Computed values

Task: estimate the PBEsol result for MgScNO in P4/mmm, tetragonal (at 6 GPa).
Answer: atomic volume 10.2 A^3/atom

Task: estimate the r2SCAN result for CdHgC4N4SeS3 in P1, triclinic (remark: doubtful: two programs disagree under PBEsol).
Answer: unit cell dimension a 4.345 angstrom

Q: What does LMBJ give for HgPSeS2 in C2/m, monoclinic?
A: The hole conductivity effective mass (directional harmonic mean) is 0.998 m_0.

Task: estimate the r2SCAN result for Li2PbGeS4 in I-42m.
Answer: lowest zone-center optical phonon frequency (negative if imaginary) 12.97 cm^-1, mean clamped-ion dielectric constant 6.695, static refractive index n(0) averaged over directions 2.587 and double refraction (ne − no) 0.011

Q: What does r2SCAN give for Sr2PbO4 (strontium lead oxide) in I4/mmm, tetragonal?
A: The ΔEf is -2.19 eV atom⁻¹.
In the lab, Sr2PbO4 (Pbam) shows a formation enthalpy of -1565 kJ/mol (powder, 298.15 K, isoperibol solution calorimetry in 6M HCl).

Q: What does HSE06 give for Cu2ZnSiSSe3 in Cm (+1.6% biaxial strain in the (001) plane)?
A: The lowest zone-center optical phonon frequency (negative if imaginary) is 68.52 cm^-1.

Task: estimate the HISS result for Ca2CuNiGe2 (calcium copper nickel germanide) in P-4m2, tetragonal (remark: without LO-TO splitting).
Answer: highest optical phonon frequency at Γ 226 cm^-1

Q: What does OFR2 give for Sc2HfGaC (scandium hafnium gallium carbide) in P4/mmm, tetragonal?
A: The ΔEf is -0.71 eV atom⁻¹.

Task: estimate the MACE-MPA-0+D3(BJ) (machine-learned potential) result for CoAsO4 in C2/m (+2.4% biaxial strain in the (100) plane).
Answer: lowest zone-center optical phonon frequency (negative if imaginary) 176.8 cm^-1

Q: What does PBEsol give for Sc2In2YN5 (scandium indium yttrium nitride) in C2/m, monoclinic?
A: The aggregate shear-wave velocity VS is 4.115 km/s and the Debye characteristic temperature from elastic data is 588.8 K.

Task: estimate the optB86b-vdW result for intermetallic ZrAu3 in P6_3/mmc, hexagonal.
Answer: atomic volume 18.4 A^3/atom

Task: estimate the MS-B86bl result for Nb3In in P4/mmm.
Answer: ΔEf -0.06 eV atom⁻¹

Q: What does r²SCAN+SOC give for V4AuSiC2 in P-6m2, hexagonal?
A: The DOS within ~0.2 eV of EF is 0.642 states/eV per atom.

Task: estimate the PET-MAD-S 1.6 (machine-learned potential) result for intermetallic Mo5Al in Cmmm, orthorhombic.
Answer: ΔEf -0.05 eV atom⁻¹

Q: What does GW (G0W0 from r²SCAN) give for Rb2PdCl2FBr in Amm2, orthorhombic?
A: The calculated band gap is 4.37 eV.

Task: estimate the r2SCAN result for CsGaBr3 (cesium gallium bromide) in C2/m, monoclinic.
Answer: electron effective mass m* 0.62 m_0

Q: What does HLE17 give for intermetallic CoMo in Pm-3m, cubic (remark: not the ground state; doubtful)?
A: The Fermi velocity averaged over the Fermi surface is 5.146 10⁵ m/s.

Q: What does PBEsol give for CrSi2-type TaGe2?
A: The DOS within ~0.4 eV of EF is 0.321 states/eV per atom.

Q: What does OFR2 give for AgInTeSe in I2_12_12_1, orthorhombic?
A: The ΔEf is -0.37 eV atom⁻¹.

Task: estimate the PBEsol+DMFT result for Y2RuSi (yttrium ruthenium silicide) in Amm2, orthorhombic.
Answer: largest long-lived d-shell local moment in the paramagnetic state 0.059 μB, largest instantaneous d-shell moment m_inst 1.460 μB and m*/m_band 1.044

Task: estimate the PET-MAD-S 1.6 (machine-learned potential) result for Ba4SeTe3 in Pmmm, orthorhombic (at 6 GPa).
Answer: atomic volume 36.4 A^3/atom

Task: estimate the PET-OMat-S+D3(BJ) (machine-learned potential) result for monoclinic MgWO4 (+2.25% shear strain between [100] and [010]).
Answer: total energy per atom referenced to zero strain 1.141 meV atom⁻¹ and shear stress σs 1.448 GPa

Task: estimate the LDA result for CaBi2S3O in Cm, monoclinic (remark: without LO-TO splitting).
Answer: highest optical phonon frequency at Γ 380 cm^-1

Q: What does OFR2 give for SbPO4 in Cmcm, orthorhombic?
A: The atomic volume is 13.5 A^3/atom.